Computed values

* Ni<sub>8</sub>CO in P4/mmm, no. 123, alternating spin-up and spin-down (110) planes: DFT (PBEsol) N(E) within ~0.2 eV of E<sub>F</sub> 1.341 states/eV per atom, spin polarization near E<sub>F</sub> -41.39 %, highest spin magnetic moment among all atomic sites 0.643 μB, total energy relative to the FM-initialised calculation 0.00 meV per Ni atom
* GeSb<sub>2</sub>Se<sub>4</sub> in R3m, no. 160: rVV10 ΔH<sub>f</sub> -0.25 eV/atom
* BN, 2D form: DFT (r2SCAN) ΔH<sub>f</sub> -1.36 eV/atom
* rutile HfO<sub>2</sub> in P4<sub>2</sub>/mnm, no. 136: DFT (LDA) mean atomic volume 12.1 Å3/atom [experiment: HfO2 (P21/c): volume 11.53 Å³/atom (diffraction)]
* ZnO in F-43m, -1.5% biaxial strain in the (111) plane: DFT (PBEsol) lattice constant a 4.534 Å, calculated density 5.802 g/cm³, mean NN distance 1.963 Å, shortest Zn–neighbor distance in the first coordination shell 1.963 Å, longest Zn bond length in the first coordination shell 1.964 Å, strain along the (111) plane normal 1.362 % [experiment: unstrained ZnO (P63mc): density 5.6 g/cm³ (pigment); unstrained ZnO (zinc-blende, F-43m): a = 4.47 Å]
* Y<sub>2</sub>ScInN<sub>4</sub> in C2/m, no. 12, uniaxially strained by +1.2% along [001]: DFT (PBEsol) lowest optical-branch frequency at the BZ center (negative for an imaginary mode) 112.0 cm-1, mean electronic dielectric constant ε<sub>∞</sub> 9.525
* Se in C2/m, no. 12, P = 1 GPa: DFT (r2SCAN) longest Se bond length in the first coordination shell 3.104 Å, volumetric change -1.778 %
* HfSiO<sub>4</sub> in I-4m2, no. 119: DFT (PBEsol) ΔH<sub>f</sub> -3.06 eV/atom [experiment: HfSiO4 (I41/amd): formation enthalpy -2050 kJ/mol (powder, 298 K, drop solution calorimetry)]
* NaMgAs in P4/nmm, at 0.5 GPa: DFT (PBE) mean atomic volume 23.4 Å3/atom [experiment: NaMgAs (P4/nmm) at ambient pressure: volume 23.18 Å³/atom (diffraction)]
* half-Heusler YNiBi: DFT (PBEsol) lowest optical-branch frequency at the BZ center (negative for an imaginary mode) 152.6 cm-1
* Ba<sub>10</sub>InAl<sub>10</sub>Bi in Pmm2, no. 25, +1.6% isotropic strain within the (001) plane: DFT (PBE) N(E) within ~0.4 eV of E<sub>F</sub> 0.532 states/eV per atom
* Ba2TiSnO6 in Pmm2, +1% biaxial strain in the (001) plane: DFT (PBE) mean atomic volume 14.1 Å3/atom
* Bi<sub>2</sub>CoAlO<sub>6</sub> in Pmm2, no. 25, -2.4% isotropic strain within the (001) plane: rev-vdW-DF2 (remark: not the ground state; doubtful: the gap is so narrow that the bands may be crossed or inverted) calculated band-gap energy 0.07 eV
* Sr<sub>2</sub>FeTaO<sub>6</sub> in P4/mmm, no. 123, uniaxially strained by -0.8% along [100]: DFT (PBEsol) N(E) within ~0.2 eV of E<sub>F</sub> 0.261 states/eV per atom, spin polarization near E<sub>F</sub> -42.98 %, highest spin magnetic moment among all atomic sites 3.036 μB
* β-Li<sub>2</sub>TiO<sub>3</sub> in C2/c, no. 15, +2% isotropic strain within the (100) plane: DFT (PBEsol) hole eff. mass (directional harmonic avg.) 1.248 m_0
* InHF2 in P4/mmm: DFT (PBE) (remark: without LO-TO splitting) ω<sub>max</sub>(Γ) 1734 cm-1
* BiSbO<sub>4</sub> in Cmmm, no. 65, uniaxially strained by +0.8% along [001]: HSE06@PBE calculated lowest direct bandgap 3.189 eV
* spinel Sn3N4 in Fd-3m: PET-OMAD-S (machine-learned potential) mean atomic volume 13.2 Å3/atom
* NaBiTi<sub>2</sub>O<sub>6</sub> in C2/m, no. 12, -2% isotropic strain within the (100) plane: DFT (PBE) mean atomic volume 15.4 Å3/atom
* ThAu<sub>2</sub> in P6/mmm, no. 191: r²SCAN+rVV10 calculated band-gap energy 0.00 eV
* CrZn<sub>3</sub>Tl<sub>2</sub>Se<sub>4</sub> in P-4m2, no. 115, using the CrCo<sub>3</sub>Tl<sub>2</sub>Se<sub>4</sub> cell parameters: DFT (LDA) magnetic moment per atom 0.35 Bohr magnetons per atom
* Li<sub>2</sub>VSe<sub>2</sub> in P-4m2, no. 115, P-4m2 ordering, 67% unlike pairs: DFT (PBEsol) mean atomic volume 20.5 Å3/atom
* InGa5P3As3 in Cm, -0.75% biaxial strain in the (001) plane: PET-OMat-S (machine-learned potential) energy relative to the unstrained structure 0.997 meV atom⁻¹, average in-plane normal stress (+ tensile, − compressive) -0.933 GPa
* phoenicochroite (CrPb<sub>2</sub>O<sub>5</sub>): DFT (r2SCAN) calculated lowest direct bandgap 2.171 eV
* WSnS<sub>4</sub> in I-4, no. 82: MACE-MPA-0 (machine-learned potential) mean atomic volume 31.8 Å3/atom
* Ti<sub>2</sub>PtPdSi<sub>4</sub> in Pm, no. 6, under uniaxial strain of +2% in the [010] direction, other dimensions fixed: DFT (r2SCAN) mean NN distance 2.443 Å, shortest Ti–neighbor distance in the first coordination shell 2.435 Å, longest Ti bond length in the first coordination shell 2.864 Å
* fcc Co: PW91 magnetic moment per atom 1.64 Bohr magnetons per atom [experiment: saturation moment per atom 1.7 μB (fcc, bulk phase value)]
* Sb<sub>2</sub>FeGaO<sub>6</sub> in R3, no. 146: DFT (PBEsol) ΔH<sub>f</sub> -1.42 eV/atom
* LuNbO<sub>4</sub> in P2<sub>1</sub>, no. 4: DFT (PBEsol) calculated lowest direct bandgap 2.814 eV
* bcc Au: DFT (LDA) N(E) within ~0.2 eV of E<sub>F</sub> 0.279 states/eV per atom, ⟨v<sub>F</sub>⟩ 14.11 10⁵ m/s
* LiH in Fm-3m, +1.5% uniaxial strain along [110]: DFT (PBE) (remark: without LO-TO splitting) ω<sub>max</sub>(Γ) 610 cm-1 [experiment: unstrained LiH (Fm-3m): highest zone-centre phonon 592 cm⁻¹ (zone-centre TO phonon)]
* ordered Mg<sub>0.25</sub>Zn<sub>0.75</sub>S in P3m1, no. 156: PET-OMat-S (machine-learned potential) mean atomic volume 20.9 Å3/atom